DFT results

With GGA-PBEsol, we obtain for rhombohedral Ti$_3$VO$_6$ [R3] ([11-20] axis strained uniaxially by +1.5%) an average Poisson strain of -0.520 %. With PBE+D3(BJ), we obtain for trigonal AlBiO$_4$ [P3$_1$21] a calculated E$_{gap}$ of 1.3 eV. Calculations on Sc2AlN3 [P-3m1] with r²SCAN yield a bulk modulus B of 228 GPa. With LDA, we obtain for tetragonal Ti$_2$Fe$_4$SnC [P4/mmm] (at 2.5 GPa) (remark: without LO-TO splitting) a highest-frequency Γ mode without LO–TO splitting of 376 cm⁻¹. With GGA-PBE, we obtain for α-bismuth a highest zone-center phonon frequency of the computed cell of 100.6 cm⁻¹. Calculations on cubic boron nitride with r²SCAN yield a unit-cell edge length a of 3.608 Å, a density ρ of 3.510 g/cm^3 and an average nearest-neighbour interatomic distance of 1.562 Å. Experiment gives it a = 3.616 Å (c-BN, 298 K, X-ray structural analysis) and a density of 3.45 g/cm³ (cubic (borazon), single crystal). With GGA-PBE, we obtain for Ti$_3$C$_2$Si MAX phase a unit-cell edge length a of 3.073 Å, a unit cell dimension c of 17.73 Å, a density ρ of 4.482 g/cm^3, an average nearest-neighbour interatomic distance of 2.210 Å, a shortest C nearest-neighbour distance of 2.092 Å and a longest C–neighbour distance in the first coordination sphere of 2.189 Å. As measured, it has a = 3.06, c = 17.69 Å and a density of 4.52 g/cm³ (theoretical (X-ray) density). With GGA-PBEsol, we obtain for V2MoRu [Fm-3m] (at 3 GPa) (remark: without LO-TO splitting) a highest-frequency Γ mode without LO–TO splitting of 255 cm⁻¹. Calculations on monoclinic HfTaPd$_2$Si$_4$ [Pm] (+2% (100) biaxial strain) with GGA-PBE yield a mean atomic volume of 16 Å³/atom. Calculations on Sn2PtS3Se3 [Cm] (+2.4% biaxial strain in the (001) plane, other dimensions held) with rVV10 yield a calculated E$_{gap}$ of 0.4 eV. With LDA, we obtain for tetragonal CdZnSn$_2$Sb$_4$ [I-4] (remark: doubtful: it includes the strain energy of another functional's geometry) an E$_f$ of 0.1 eV/atom. Calculations on beta-Bi$_2$Pd with PET-OMat-S (machine-learned potential) yield a C$_{11}$ of 81.75 GPa, a C$_{12}$ of 44.14 GPa, a C$_{13}$ of 29.81 GPa, a C$_{33}$ of 44.44 GPa and a C$_{44}$ of -4.57 GPa. Calculations on rhombohedral ordered Sn$_{0.25}$Si$_{0.75}$ [R-3m] (with the lattice vectors of GeSi$_3$) with LDA yield a bulk modulus B of 124 GPa. With GGA-PBEsol, we obtain for trigonal LuMn$_2$Sb$_2$ [P-3m1] a magnetic moment of 0.0 μB/atom. Calculations on Ni3AgAl4 [Cmmm] (-0.75% biaxial strain in the (001) plane) with CHGNet 0.3.0 (machine-learned potential) yield a mean atomic volume of 13 Å³/atom. With PBE0@PBE, we obtain for a two-dimensional (2D) nanosheet of LuTlAsCl (remark: doubtful) a conduction band minimum below the vacuum level of 2.4 eV. With GGA-PBEsol, we obtain for orthorhombic LiSr$_2$InSb$_2$ [Pmn2$_1$] (shear strain of +1.5% between the [010] and [001] directions) a mean density of states in a window of roughly ±0.4 eV centred on E$_F$ of 0.300 states/eV per atom. With revPBE, we obtain for β-Hg [I4/mmm] a C$_{44}$ of 1.04 GPa. With r²SCAN, we obtain for orthorhombic HfTi$_2$TaO$_8$ [Imm2] a mean atomic volume of 11 Å³/atom. With PBE+D3, we obtain for tetragonal ordered Ga$_{0.8}$Al$_{0.2}$P [I-4] (remark: doubtful) an electron effective mass of 0.32 m_e. With PBE+D3(BJ), we obtain for GaAlCO [P3m1] (+3.6% uniaxial strain along [0001], other dimensions held) a mean density of states in a window of roughly ±0.2 eV centred on E$_F$ of 0.092 states/eV per atom. Calculations on ZrTiN2 [R-3m] with GGA-PBE yield a mean density of states in a window of roughly ±0.2 eV centred on E$_F$ of 0.410 states/eV per atom. With r2SCAN+rVV10, we obtain for ScAlN2 [R-3m] an electron effective mass of 0.38 m_e. Calculations on 39R-silicon carbide (+1.5% (0001) biaxial strain) with GFN1-xTB (tight binding) yield a hole effective mass m$_h$* harmonically averaged over directions of 0.748 m_e. Experimentally, unstrained SiC (α, P63mc) has a hole mass of 1 m_e (weighted average). With GGA-PBEsol, we obtain for orthorhombic Al$_4$PAs$_2$Sb [Amm2] an E$_f$ of -0.3 eV/atom. With WC, we obtain for HfZrO4 [P-4m2] (+1.6% uniaxial strain along [110], other dimensions held) a calculated direct band gap of 4.182 eV. With TPSS, we obtain for SbSI [P21/m] (-1.5% uniaxial strain along [100], other dimensions held) a calculated E$_{gap}$ of 1.4 eV. Measurements on unstrained SbSI (phase not stated) find an optical gap of 1.92 eV (optical absorption). Calculations on monoclinic TiSi$_2$O$_6$ [C2] (+1.5% (001) biaxial strain) with GGA-PBE yield a mean atomic volume of 16 Å³/atom. Calculations on B-alpha cesium tin iodide with PW91 yield a mean atomic volume of 50 Å³/atom. As measured, CsSnI3 (Pnma) has a volume of 43.59 Å³/atom (300 K, diffraction). Calculations on tetragonal NaLaZr$_2$O$_6$ [P4/mmm] with LAK (remark: doubtful: it includes the strain energy of another functional's geometry) yield an E$_f$ of -3.5 eV/atom. With SevenNet-0+D3(BJ) (machine-learned potential), we obtain for hexagonal Bi$_2$GaInO$_6$ [P-6m2] (remark: without LO-TO splitting) a highest-frequency Γ mode without LO–TO splitting of 609 cm⁻¹. Calculations on tetragonal Fe$_3$Pt$_2$Co$_3$ [P-4m2] (+1% (001) biaxial strain) with PET-OMat-S (machine-learned potential) yield a mean atomic volume of 13 Å³/atom.